Calculated properties

According to r2SCAN, Ag24BO32Si7 (No. 146) (remark: the magnetic order is undecided) has a max. atomic moment of 0.23 μ_B, a magnetic polarization J of 0.11 T, an absolute DOS spin polarization at E_F of 10 % and an E(lowest non-FM order) − E(FM) of 3 meV per magnetic atom.
According to r2SCAN+U, Ho2Mn2O7 (Imm2) (remark: 4f moments left out; the magnetic order is undecided) has a max. atomic moment of 2.66 μ_B, a magnetic polarization J of 0.58 T and an E(lowest non-FM order) − E(FM) of 0.0 meV per magnetic atom. In experiments on Ho2Mn2O7 (Fd-3m), the saturation moment per atom is 1.127 μB (powder, SQUID saturation magnetisation at 5 K).
At the HSE06 level, double perovskite CoMnO6Y2 shows a max. atomic moment of 2.68 μ_B and a magnetic polarization J of 0.64 T.
At the r2SCAN level, MoSi63 (No. 215) shows a max. atomic moment of 1.23 μ_B, a magnetic polarization J of 0.00 T and an E(lowest non-FM order) − E(FM) of -1 meV per magnetic atom.
According to r2SCAN, CuNi14CoTh16N32 (Cm) (remark: the magnetic order is undecided) has a max. atomic moment of 1.41 μ_B, a magnetic polarization J of 0.03 T, an absolute DOS spin polarization at E_F of 35 % and an E(lowest non-FM order) − E(FM) of 0.0 meV per magnetic atom.
At the r2SCAN level, CoGeSb (No. 14) (remark: the magnetic order is undecided) shows a max. atomic moment of 0.62 μ_B, a magnetic polarization J of 0.00 T, an absolute DOS spin polarization at E_F of 0.00 % and an E(lowest non-FM order) − E(FM) of -2 meV per magnetic atom.
According to r2SCAN, As2FeMnSi2 (No. 12) has a max. atomic moment of 3.93 μ_B, a magnetic polarization J of 0.00 T, an absolute DOS spin polarization at E_F of 0.00 % and an E(lowest non-FM order) − E(FM) of -48 meV per magnetic atom.
According to r2SCAN, BaCo3N2 (No. 164) (remark: the magnetic order is undecided) has a max. atomic moment of 1.73 μ_B, a magnetic polarization J of 0.00 T, an absolute DOS spin polarization at E_F of 0.00 % and an E(lowest non-FM order) − E(FM) of -21 meV per magnetic atom.
According to r2SCAN, Sr2Ce2O5 (Pbam) (remark: the magnetic order is undecided) has a max. atomic moment of 0.91 μ_B, a magnetic polarization J of 0.15 T and an E(lowest non-FM order) − E(FM) of 0.0 meV per magnetic atom.
According to r2SCAN, Ca3FeO4 (No. 8) (remark: the magnetic order is undecided) has a max. atomic moment of 3.47 μ_B and a magnetic polarization J of 0.00 T.
According to r2SCAN, HfMn2Al5 (I4/mmm) has a max. atomic moment of 2.95 μ_B, a magnetic polarization J of 0.54 T, an absolute DOS spin polarization at E_F of 28 % and an E(lowest non-FM order) − E(FM) of 10 meV per magnetic atom.
At the r2SCAN+U level, Ba4CrNi3O28P8 (No. 1) (remark: the magnetic order is undecided) shows a max. atomic moment of 3.05 μ_B, a magnetic polarization J of 0.12 T and an E(lowest non-FM order) − E(FM) of -2 meV per magnetic atom.
According to r2SCAN+rVV10, marcasite CoS2 (remark: the magnetic order is undecided) has a max. atomic moment of 1.09 μ_B, a magnetic polarization J of 0.00 T and an absolute DOS spin polarization at E_F of 0.00 %. In the lab, CoS2 (Pa-3) shows a saturation moment per atom of 0.31 μB. In the lab, CoS2 (pyrite type, Pa-3) shows an ordered moment of 0.882 μB (single crystal, for Co, 20 K, unpolarised neutron diffraction).
At the LDA level, B2Co2Pt5 (No. 164) (remark: the magnetic order is undecided) shows a max. atomic moment of 1.80 μ_B, a magnetic polarization J of 0.00 T, an absolute DOS spin polarization at E_F of 0.00 % and an E(lowest non-FM order) − E(FM) of -2 meV per magnetic atom.
At the r2SCAN level, Cu7ZnTa7TcN16 (C2/m) (remark: the magnetic order is undecided) shows a max. atomic moment of 1.66 μ_B, a magnetic polarization J of 0.09 T and an E(lowest non-FM order) − E(FM) of -9 meV per magnetic atom.
At the r2SCAN level, Hf10CoSb5 (I422) (remark: the magnetic order is undecided) shows a max. atomic moment of 1.64 μ_B, a magnetic polarization J of 0.05 T, an absolute DOS spin polarization at E_F of 3 % and an E(lowest non-FM order) − E(FM) of 0.0 meV per magnetic atom.
At the PBEsol level, Li3Ni2 (No. 166) (remark: the magnetic order is undecided) shows a max. atomic moment of 0.21 μ_B, a magnetic polarization J of 0.07 T, an absolute DOS spin polarization at E_F of 14 % and an E(lowest non-FM order) − E(FM) of 0.0 meV per magnetic atom.
According to r2SCAN, Al7Ta4Zr2 (No. 166) (remark: the magnetic order is undecided) has a max. atomic moment of 0.17 μ_B, a magnetic polarization J of 0.03 T and an absolute DOS spin polarization at E_F of 15 %.
At the r2SCANh level, MoO40Sn4Ti15 (No. 1) shows a max. atomic moment of 1.01 μ_B and a magnetic polarization J of 0.04 T.
According to r2SCAN, Bi4NiPd6Te4 (No. 156) (remark: the magnetic order is undecided) has a max. atomic moment of 0.26 μ_B, a magnetic polarization J of 0.00 T, an absolute DOS spin polarization at E_F of 0.00 % and an E(lowest non-FM order) − E(FM) of -1 meV per magnetic atom.
At the r2SCAN level, ScFeCo (Imma) shows a max. atomic moment of 2.65 μ_B, a magnetic polarization J of 0.84 T, an absolute DOS spin polarization at E_F of 32 % and an E(lowest non-FM order) − E(FM) of 165 meV per magnetic atom.
At the r2SCAN level, Ge2Mn3O10 (No. 12) (remark: the magnetic order is undecided) shows a max. atomic moment of 2.58 μ_B, a magnetic polarization J of 0.19 T and an E(lowest non-FM order) − E(FM) of -15.1 meV per magnetic atom.
At the r2SCAN+U+rVV10 level, Cl2Cr (No. 12) shows a max. atomic moment of 3.44 μ_B, a magnetic polarization J of 0.00 T and an E(lowest non-FM order) − E(FM) of -16 meV per magnetic atom. Experiment gives Cl2Cr (distorted rutile, Pnnm) an ordered moment of 3.86 μB (for Cr).
At the r2SCAN+rVV10 level, hexagonal AsMn shows a max. atomic moment of 3.68 μ_B, a magnetic polarization J of 1.23 T, an absolute DOS spin polarization at E_F of 7 % and an E(lowest non-FM order) − E(FM) of 76 meV per magnetic atom. Experiment gives it an ordered moment of 2.7 μB (powder, for Mn, 293 K, form factor extrapolated to H = 0, neutron diffraction) and a saturation magnetisation of 1.09 T (extrapolated to 0 K).
At the r2SCAN level, B2La3Ni13 (No. 191) (remark: the magnetic order is undecided) shows a max. atomic moment of 0.47 μ_B, a magnetic polarization J of 0.00 T, an absolute DOS spin polarization at E_F of 0.00 % and an E(lowest non-FM order) − E(FM) of -3 meV per magnetic atom.
According to r2SCAN, Co2Ir (No. 164) has a max. atomic moment of 2.02 μ_B, a magnetic polarization J of 0.00 T, an absolute DOS spin polarization at E_F of 0.00 % and an E(lowest non-FM order) − E(FM) of -11 meV per magnetic atom.
At the r2SCAN level, Ce2HfO5 (No. 62) (remark: the magnetic order is undecided) shows a max. atomic moment of 0.94 μ_B, a magnetic polarization J of 0.18 T and an E(lowest non-FM order) − E(FM) of 0.0 meV per magnetic atom.
According to r2SCAN, SiTe4Y4 (No. 87) (remark: the magnetic order is undecided) has a max. atomic moment of 0.12 μ_B, a magnetic polarization J of 0.01 T and an absolute DOS spin polarization at E_F of 45 %.
At the r2SCAN+U level, Mg3Mn3V4O16 (R32) shows a max. atomic moment of 4.11 μ_B, a magnetic polarization J of 0.00 T and an E(lowest non-FM order) − E(FM) of -8 meV per magnetic atom.
According to r2SCANh, AlMnN2 (No. 122) (remark: the magnetic order is undecided) has a max. atomic moment of 3.28 μ_B and a magnetic polarization J of 0.00 T.
According to r2SCAN, Ta3Co2Pd2 (I4/mmm) has a max. atomic moment of 1.71 μ_B, a magnetic polarization J of 0.00 T, an absolute DOS spin polarization at E_F of 0.00 % and an E(lowest non-FM order) − E(FM) of -19 meV per magnetic atom.
At the r2SCAN level, GdAl23GeSi5O48 (P1) (remark: the magnetic order is undecided) shows a max. atomic moment of 6.81 μ_B, a magnetic polarization J of 0.11 T and an E(lowest non-FM order) − E(FM) of 0.0 meV per magnetic atom.